| Formula | Space group | System | Theory | Result | experiment |
|---|---|---|---|---|---|
| Ni₂TiRuO₆ | R3, rhombohedral | - | DFT-r2SCAN | magnetic moment 0.20 μB per atom | - |
| Ti₂BN | Cmcm, orthorhombic | - | DFT-r2SCAN | magnetic moment 0.00 μB per atom | - |
| Sr₃Fe₂O₅(OH)₂·2H₂O | C2, monoclinic | - | r2SCAN+rVV10 | density 4.05 g/cm³; energy above competing phases 39 meV/atom; cohesive energy 4.67 eV/atom | - |
| Tl₆SnI₁₀ | R3, rhombohedral | - | DFT-HSE06 | theoretical least direct gap 2.01 eV | - |
| AlTiSe₃ | Pnma, orthorhombic | - | DFT-r2SCAN | volume 24.8 Å³ per atom | - |
| Al3AsO6 | P21/m | - | r2SCAN+rVV10 | magnetic moment 0.00 μB per atom | - |
| Zr₄Fe₄Si₇ | I4/mmm, tetragonal | - | DFT-r2SCAN | volume 14.3 Å³ per atom | volume 14.46 Å³/atom (diffraction) |
| GdAg2Ge2 | I4/mmm | - | DFT-r2SCAN | formation energy -0.39 eV per atom | - |
| KCdAu₃(CN)₆ | C2, monoclinic | - | DFT-r2SCAN | volume 19.8 Å³ per atom | KCdAu3(CN)6 (P312): volume 19.37 Å³/atom (100 K, diffraction) |
| Bi₂InTe₃Cl₃ | R3, rhombohedral | - | DFT-HSE06 | theoretical band gap 2.40 eV | - |
| K₂NaGaH₆ | Fm-3m, cubic | - | r2SCANh | volume 13.0 Å³ per atom | - |
| NiF3 | R-3 | - | r2SCAN+U | density 4.48 g/cm³; energy above competing phases -94 meV/atom | - |
| MnFe | P4/mmm, tetragonal | - | DFT-r2SCAN | volume 13.0 Å³ per atom | - |
| V₂FeB₆ | P6/mmm, hexagonal | ISPIN = 1 | DFT-PBE | volume 7.6 Å³ per atom | - |
| HgAu₂Se₂ | P2₁/m, monoclinic | - | r2SCAN+rVV10 | density 9.57 g/cm³; cohesive energy 2.86 eV/atom | - |
| YCuOSe | R-3m | - | an optimally tuned hybrid (PBE-based) | tuned share of exact exchange at short range 25.9 %; spread of the Wannier function that it's tuned on 2.96 Å² | - |
| IrSi₃BAs₄ | P1, triclinic | - | DFT (LDA) | theoretical least direct gap 1.56 eV | - |
| LaPd₃Al₂ | P6/mmm, hexagonal | - | DFT-r2SCAN | formation energy -0.90 eV per atom | - |
| CsLiHg₂S₃ | P222₁, orthorhombic | - | DFT-HSE06 | theoretical band gap 1.72 eV | - |
| ordered K₀.₅Li₀.₅NiO₂ | Cmcm, orthorhombic | - | r2SCAN+U | magnetic moment 0.00 μB per atom | - |
| BeSiO₂(SO₄) | P2₁2₁2₁, orthorhombic | - | DFT-r2SCAN | magnetic moment 0.00 μB per atom | - |
| EuAuSi | Imm2 | - | DFT-r2SCAN | density 9.81 g/cm³; energy above competing phases 18 meV/atom; cohesive energy 4.19 eV/atom; states at Fermi level 0.52 per eV per atom | - |
| Li2HfO3 | C2/c | - | DFT-r2SCAN | volume 9.9 Å³ per atom | - |
| lithium orthosilicate | P-43n, cubic | - | DFT-HSE06 | volume 8.9 Å³ per atom | - |
| KAlSiO₄ | R-3, rhombohedral | - | DFT-r2SCAN | volume 15.9 Å³ per atom | KAlSiO4 (P63): volume 14.35 Å³/atom (diffraction) |
| SrMnCl₄ | I4₁/a, tetragonal | compare: mixture | DFT-PBEsol | volume in PBEsol 25.20 Å³ per atom; formation energy in PBEsol -1.789 eV per atom; largest moment on an atom in PBEsol 4.14 μB | - |
| Mn₃Co₄Ge | I4/mmm, tetragonal | - | DFT-r2SCAN | volume 11.5 Å³ per atom | - |
| AgBiF4 | P-6 | - | DFT-HSE06 | magnetic moment 0.00 μB per atom | - |
| Na2PtS3 | C2/m | - | HSEsol | theoretical band gap 2.04 eV | - |
| SrNi4RhSb3 | Amm2 | - | DFT-r2SCAN | density 7.98 g/cm³; energy above competing phases 32 meV/atom; cohesive energy 4.12 eV/atom; states at Fermi level 0.58 per eV per atom | - |
| RbHS·H₂O | Cmc2₁, orthorhombic | - | DFT-HSE06 | theoretical least direct gap 4.74 eV | - |
| Tl₃CuBrCl₄ | C2/c, monoclinic | - | r2SCAN+rVV10 | volume 27.2 Å³ per atom | - |